We ran PBEsol on Ag3Cu5 in P2/m (+3% biaxial strain in the (001) plane, other dimensions held) and found that its energy relative to the unstrained structure is 19.70 meV per atom and its ⟨σ∥⟩ (tension positive) is 7.457 GPa.
When N₇Nb₂Ti₃V₂ in R3m is calculated with PBEsol, the average volume per atom is 9.4 A^3/atom.
We ran BEEF-vdW on Ti8Rh in I4/mmm and found that its average volume per atom is 16.5 A^3/atom.
We ran r²SCAN on FeNi₂ in Pnma and found that its magnetization M is 1.43 Bohr magnetons per atom. Experimentally, FeNi2 (alloy, Fm-3m) has a saturation moment per atom of 1.444 μB (2 K, SQUID).